First-principles data

NaBVO4 (I-4) was studied in r²SCAN+D3(BJ), where its maximum atom-resolved spin moment equals 0.810 Bohr magnetons.
VCl2 (C2/m) was studied in MVS, where its maximum atom-resolved spin moment equals 2.662 Bohr magnetons.
Within r2SCAN, MnVF6 (R-3) is found to have a maximum atom-resolved spin moment of 4.163 Bohr magnetons.
Within AM05, CaMo2O4 (I41/amd) (uniaxial strain ∥ [100]: +3.6%) is found to have a maximum atom-resolved spin moment of 1.567 Bohr magnetons.
Within HISS, Na2MoBr6 (R-3) (uniaxial strain ∥ [11-20]: -3%) is found to have a maximum atom-resolved spin moment of 1.691 Bohr magnetons.
LiFeF6 (R-3) (on the lattice of LiOsF6) was studied in PBEsol (remark: doubtful: two programs disagree under PBEsol), where its maximum atom-resolved spin moment equals 2.217 Bohr magnetons.
Within r2SCAN, Mn2SnS4 (Cmmm) (+1.5% shear strain between [010] and [100]) is found to have a maximum atom-resolved spin moment of 4.429 Bohr magnetons, a strain energy per atom of 0.550 meV/atom and a shear stress of 0.586 GPa.
GdSiO (C2/m) (uniaxially strained by +2% along [11-20], zero transverse strain) was studied in r²SCANh, where its maximum atom-resolved spin moment equals 6.941 Bohr magnetons, its strain energy per atom equals 4.556 meV/atom and its tension-positive uniaxial stress equals 4.038 GPa.
Within LDA+U, VF2Cl2 (P2/c) (pressurized to 3 GPa) is found to have a maximum atom-resolved spin moment of 1.028 Bohr magnetons.
SrRuTeO6 (P312) (uniaxial strain ∥ [0001]: -1.6%) was studied in mBJ, where its maximum atom-resolved spin moment equals 1.550 Bohr magnetons.
Within r²SCAN-L, La2FeZnO6 (R-3) (at 10 GPa) is found to have a maximum atom-resolved spin moment of 1.673 Bohr magnetons.
MgNiO2 (Pmmm) was studied in DD-r²SCANH, where its maximum atom-resolved spin moment equals 1.643 Bohr magnetons.
FeAuF6 (R-3) (+0.8% biaxial strain in the (10-10) plane) was studied in N12-SX, where its maximum atom-resolved spin moment equals 4.146 Bohr magnetons.
ZnMnF6 (R-3) (in the unit cell of ZnIrF6) was studied in PBEsol, where its maximum atom-resolved spin moment equals 2.497 Bohr magnetons.
Within r²SCAN+rVV10, ordered MgMnS1.5Se0.5 (R3m) (remark: not the ground state) is found to have a maximum atom-resolved spin moment of 4.417 Bohr magnetons.
MnGaP2O8 (C2) (in the unit cell of AlGaP2O8) was studied in r2SCAN, where its maximum atom-resolved spin moment equals 3.373 Bohr magnetons.
Within B1WC, NiPtF6 (R-3) ((10-10)-plane biaxial strain: +1.5%, cell clamped out of plane) is found to have a maximum atom-resolved spin moment of 1.763 Bohr magnetons.
CuHg2As2O8 (P-1) was studied in B3LYP, where its maximum atom-resolved spin moment equals 0.704 Bohr magnetons.
Within LC-ωPBE, Eu2FeH6 (Fm-3m) (-1% equibiaxial strain in (001)) is found to have a maximum atom-resolved spin moment of 6.850 Bohr magnetons, a strain energy per atom of 0.988 meV/atom and a mean in-plane normal stress in the tension-positive convention of -1.300 GPa.
Within PBEsol+SOC, CrBr2Cl (P1) is found to have a maximum atom-resolved spin moment of 2.902 Bohr magnetons and a maximum on-site orbital magnetic moment (absolute value) of 0.008 Bohr magnetons.
Cs2SrMnBr6 (Fm-3m) was studied in r²SCAN+rVV10, where its maximum atom-resolved spin moment equals 4.591 Bohr magnetons.
Sr2MnO4 (I4/mmm) was studied in HSE06 (remark: not the ground state), where its maximum atom-resolved spin moment equals 2.659 Bohr magnetons. As measured, it has an ordered moment of 2.42 μB (K2NiF4 type, for Mn, along c, neutron diffraction).
K2FeGeTe4 (I-42m) was studied in WC, where its maximum atom-resolved spin moment equals 3.145 Bohr magnetons.
CaMn2Bi2 (P-3m1) was studied in HSE06 (remark: not the ground state), where its maximum atom-resolved spin moment equals 4.732 Bohr magnetons. Experiment gives it an ordered moment of 3.85 μB (for Mn, at 5 K, by neutron diffraction, on a powder).
Within PBEsol, BaSr2FeO5 (Immm) (remark: doubtful: the k-mesh, or the interpolation on it, may be too coarse) is found to have a maximum atom-resolved spin moment of 2.260 Bohr magnetons.
Within PBEsol+U, Cs2MoOBr5 (I4mm) ((001)-plane biaxial strain: +3%, cell clamped out of plane) is found to have a maximum atom-resolved spin moment of 0.970 Bohr magnetons.
CoWF6 (R-3) was studied in HSE12s, where its maximum atom-resolved spin moment equals 2.774 Bohr magnetons.
Within HSE06, NiCoS2 (P-4m2) (uniaxial strain ∥ [100]: +1%) (remark: doubtful: the cells may be in different spin or electronic states, so their differences needn't come from the stated change) is found to have a maximum atom-resolved spin moment of 2.415 Bohr magnetons.
RbVSe2 (I-4m2) was studied in HSE06, where its maximum atom-resolved spin moment equals 1.962 Bohr magnetons.
Within r2SCAN, Sr2Fe2OSe2F2 (I4/mmm) is found to have a maximum atom-resolved spin moment of 3.435 Bohr magnetons.
Within PBEsol+SOC, La2Mn2O3Te2 (I4/mmm) is found to have a maximum atom-resolved spin moment of 4.099 Bohr magnetons and a maximum on-site orbital magnetic moment (absolute value) of 0.029 Bohr magnetons.
Mg4VO5 (I4/m) was studied in rSCAN (remark: not the ground state), where its maximum atom-resolved spin moment equals 2.608 Bohr magnetons.